optB88-vdW predicts that Sn5C4Ge in P3m1 (remark: doubtful) has a DOS within ~0.2 eV of E_F of 0.247 states/eV per atom.
LAK gives FeCoPt in Imm2 (+2% uniaxial strain along [010]) a DOS within ~0.2 eV of E_F of 0.710 states/eV per atom, a mean Fermi speed of 3.738 10⁵ m/s, a spin polarization near the Fermi level of -66.21 % and a maximum local spin moment of 3.115 μ_B.
WC gives BaIn4 in I4/mmm a DOS within ~0.2 eV of E_F of 0.258 states/eV per atom.
DFT (r2SCAN) gives CsCl-type ruthenium monoaluminide (uniaxial [001] strain of -2.4%) a DOS within ~0.2 eV of E_F of 0.752 states/eV per atom and a mean Fermi speed of 5.779 10⁵ m/s.
When Au (Fm-3m) is measured, the plasma energy is 9.03 eV (Drude fit by eye to infrared optical constants). PW91 gives face-centered cubic gold a DOS within ~0.2 eV of E_F of 0.281 states/eV per atom, a mean Fermi speed of 13.52 10⁵ m/s, a direction-averaged Drude plasma frequency of 8.988 eV and a product of resistivity and electron mean free path, averaged over directions of 8.347 10⁻¹⁶ Ω m².
DFT (LDA) gives Li2AgBi in Fm-3m (on the lattice of Li2AgSn) a DOS within ~0.2 eV of E_F of 0.271 states/eV per atom and a mean Fermi speed of 8.403 10⁵ m/s.
DFT (LDA) gives SrMnSi2 in I4/mmm a DOS within ~0.2 eV of E_F of 0.664 states/eV per atom, a spin polarization near the Fermi level of -26.91 % and a maximum local spin moment of 1.972 μ_B.
vdW-DF2 predicts that HfTi3 in Imm2 (+2.4% uniaxial strain along [100]) has a DOS within ~0.2 eV of E_F of 1.214 states/eV per atom, a mean Fermi speed of 2.436 10⁵ m/s, a strain energy per atom of 3.514 meV per atom and a uniaxial stress (tension positive) of 2.022 GPa.
rev-vdW-DF2 predicts that GaB3N2Sb2 in R3m has a DOS within ~0.2 eV of E_F of 0.134 states/eV per atom.
DFT-PBEsol predicts that Ag5NiSn2 in Pmm2 (uniaxial [100] strain of +1%) has a DOS within ~0.2 eV of E_F of 0.343 states/eV per atom.
DFT-PBEsol gives platinum monogermanide in P2_13 (fixed CoGe cell) a DOS within ~0.2 eV of E_F of 0.392 states/eV per atom.
DFT (LDA) predicts that AlBAs2 in Pmma (remark: doubtful) has a DOS within ~0.2 eV of E_F of 0.057 states/eV per atom.